Calculations on Ni2SeS (space group R3m) (1 + 1 superlattice) with PET-OMat-S (machine-learned potential) yield a cell volume per atom of 14.9 Å³ per atom.
Calculations on a free-standing 2D crystal of In$_{2}$S$_{3}$ (bilayer, 180° twist, S on top of In) with PBE+D3(BJ) yield a calculated minimum direct energy gap of 1.145 eV.
As measured, Mo3Si (Pm-3n) has a volume of 14.58 Å³/atom (diffraction). With LDA, we obtain for Cr3Si-type Mo$_{3}$Si a cell volume per atom of 14.2 Å³ per atom.
With PBE, we obtain for Ti$_{2}$CuRuNi$_{2}$Al$_{2}$ (space group #99) (periodic 2/2 multilayer) a cell volume per atom of 13.6 Å³ per atom.